Calculated properties

Pb2Si2CGe3 (Cmm2) / SevenNet-l3i5 (machine-learned potential) / atomic volume: 23.6 Å3/atom
hexagonal BaNbO₃ (P6₃/mmc, hexagonal) / GGA-PBEsol / atomic volume: 14.3 Å3/atom [experimental value: BaNbO3 (Pm-3m): volume = 13.18 Å³/atom (diffraction)]
monoclinic ordered Sn₀.₅Si₀.₅O₂ (P2₁/c, monoclinic), with the lattice vectors of SnGeO₄ / GGA-PBE / mean nearest-neighbour distance: 1.872 Å / ⟨d⟩ from the Si site to its 6 NNs: 1.896 Å
AgBP₂S₆, two-dimensional (2D) nanosheet, strained -1.5% along both in-plane axes / GGA-PBE / lowest optical phonon frequency at Γ (imaginary shown as negative): 43.31 cm⁻¹
monoclinic ordered In₀.₅Ga₀.₅N (Cm, monoclinic), -1.5% [010] uniaxial strain, lateral dimensions fixed / GLLB-SC / harmonic average of the effective mass of holes over crystal directions: 0.371 mₑ
Ga2ScAlO6 (P1), +1% biaxial strain in the (100) plane / PET-OMAD-S+D3(BJ) (machine-learned potential) / atomic volume: 10.7 Å3/atom
trigonal HfTa₂C₃ (P3̄m1, trigonal) / rev-vdW-DF2 / atomic volume: 11.4 Å3/atom
hexagonal MoNbS₄ (P6̄m2, hexagonal), with the lattice vectors of MoReS₄ / r²SCAN / N(E) within ~0.2 eV of E_F: 0.394 states/eV per atom
monoclinic YScAlInN₄ (Cm, monoclinic), +2.4% [001] uniaxial strain, lateral dimensions fixed / r²SCAN / mean nearest-neighbour distance: 2.139 Å / shortest Al nearest-neighbour distance: 1.922 Å / longest Al bond length in the first coordination shell: 2.169 Å
orthorhombic ordered TiSi₀.₅Ge₀.₅ (Pmma, orthorhombic), (010) biaxial strain, ε_∥ = +2%, ε_⊥ = 0 / GGA-PBEsol / N(E) within ~0.2 eV of E_F: 0.608 states/eV per atom / E_strained − E_unstrained: 9.841 meV/atom / mean biaxial stress (tension positive): 5.160 GPa
HfSn3O8 (I-42m), on the lattice of HfZr3O8 / GGA-PBEsol (remark: without LO-TO splitting) / highest-frequency Γ mode without LO–TO splitting: 715 cm⁻¹
Sn2GeSi3N8 (Pm) / SevenNet-l3i5 (machine-learned potential) / Debye temperature from elastic constants: 502.5 K
Ge3Sn (P63mc) / rSCAN (remark: doubtful: it includes the strain energy of another functional's geometry) / formation energy per atom: 0.07 eV/atom
Zr3Se4Te2, sheet, on the lattice of Pt3Se4Te2 / rev-vdW-DF2 (remark: doubtful) / work function: 5.34 eV
AlB2-type HfB₂, ε_biax = +0.8% in the (0001) plane / GGA-PBEsol (remark: without LO-TO splitting) / highest-frequency Γ mode without LO–TO splitting: 792 cm⁻¹
1T-HfSe₂ (P3̄m1, trigonal) / PBE+D3(BJ) / isotropic shear modulus μ (Hill approximation): 26.83 GPa / Hill-averaged Young's modulus: 64.53 GPa / C11: 119.1 GPa / C12: 22.87 GPa / C13: 8.59 GPa
NiI2 (C2/m) / rVV10 / length of lattice vector a: 6.890 Å / b: 3.990 Å / c: 6.469 Å / theoretical density: 5.837 g/cm3 / mean nearest-neighbour distance: 2.761 Å / lattice angle β of the conventional cell: 90.16 degrees [experimental value: a = 6.765, b = 3.919 Å (quoted from Kuindersma, on the paper's own axes); NiI2 (hexagonal, R-3m): density = 5.834 g/cm³]
cubic ordered Sn₀.₃₇₅Si₀.₆₂₅ (P4̄3m, cubic) / GGA-PBE / formation energy per atom: 0.14 eV/atom
tetragonal La₂RhCuSb₄ (P4̄m2, tetragonal) / revPBE / N(E) within ~0.2 eV of E_F: 0.621 states/eV per atom
monoclinic MgLa₂TiO₆ (P2₁/c, monoclinic), under uniaxial strain of -0.8% in the [100] direction / DFT-LDA / computed bandgap energy: 3.34 eV
orthorhombic GeO₂ (Fddd, orthorhombic) / PBE+D3 (remark: doubtful) / harmonic average of the effective mass of holes over crystal directions: 2.257 mₑ
rhombohedral MgSiN₂ (R3m, rhombohedral) / GGA-PBEsol / average electron effective mass: 0.27 mₑ
CuCl₂, two-dimensional (2D) nanosheet, uniaxial strain ε_yy = +1.5%, y in-plane and ⊥ shortest lattice vector / PBEsol+U (remark: doubtful: it relaxed to a cell whose proportions differ from the given one's by over 8%) / VBM depth below vacuum: 7.02 eV
Ge2As2Te5 (P-3m1) / DFT-LDA / atomic volume: 25.9 Å3/atom
TiVI6 (P-31m) / HSEsol / net spin moment: 0.37 μ_B/atom
trigonal Mn₂FeSSe₂ (P3m1, trigonal) / DFT-LDA / net spin moment: 1.54 μ_B/atom
monoclinic CuP₂ (P2₁/c, monoclinic), ε_biax = -0.5% in the (010) plane / GGA-PBE (remark: doubtful) / mean biaxial stress (tension positive): -0.883 GPa
monoclinic Pt₇Ni (P2/m, monoclinic), ε_biax = +2% in the (001) plane / GGA-PBEsol / N(E) within ~0.2 eV of E_F: 1.724 states/eV per atom / spin polarisation near the Fermi level: -18.28 % / highest spin magnetic moment among all atomic sites: 0.755 μ_B / E_strained − E_unstrained: 13.48 meV/atom / mean biaxial stress (tension positive): 7.105 GPa
monoclinic ScIn₂YN₄ (C2/m, monoclinic) / r²SCAN / atomic volume: 12.9 Å3/atom
rhombohedral AgLuS₂ (R3̄m, rhombohedral) / vdW-DF / lowest optical phonon frequency at Γ (imaginary shown as negative): 32.62 cm⁻¹
InGa3O6 (R3), -2.25% uniaxial strain along [0001] / GGA-PBEsol / length of lattice vector a: 5.163 Å / c: 13.39 Å / theoretical density: 6.767 g/cm3 / mean nearest-neighbour distance: 1.952 Å / shortest O nearest-neighbour distance: 1.926 Å / longest O bond length in the first coordination shell: 2.264 Å
trigonal Cd₂ZnS₂Se (P3m1, trigonal), ε_biax = +2.25% in the (0001) plane / DFT-LDA / average electron effective mass: 0.09 mₑ